First-principles data

Te2O5 (space group P21) by r²SCAN -> cell volume per atom 14.2 Å³/atom; vs observed: volume 13.85 Å³/atom (diffraction)
triclinic strontium pyrovanadate by r²SCAN -> cell volume per atom 14.6 Å³/atom; vs observed: Sr2V2O7 (P41): volume 14.50 Å³/atom (diffraction)
Y4N3S (space group R-3m) by r²SCAN -> cell volume per atom 16.2 Å³/atom
Ga7AlP8 (space group F-43m) by HSE -> cell volume per atom 20.4 Å³/atom
trigonal InPt2Se3 (space group P-3m1) by vdW-DF3-opt2 -> cell volume per atom 21.5 Å³/atom
cubic SnRuMg2 (space group F-43m) by r²SCAN -> cell volume per atom 17.4 Å³/atom
Sc2TeS2 (space group P-3m1) by HSE06+D3 -> cell volume per atom 23.1 Å³/atom
orthorhombic ZnCa2AsN (space group Imma) by HSE -> cell volume per atom 18.5 Å³/atom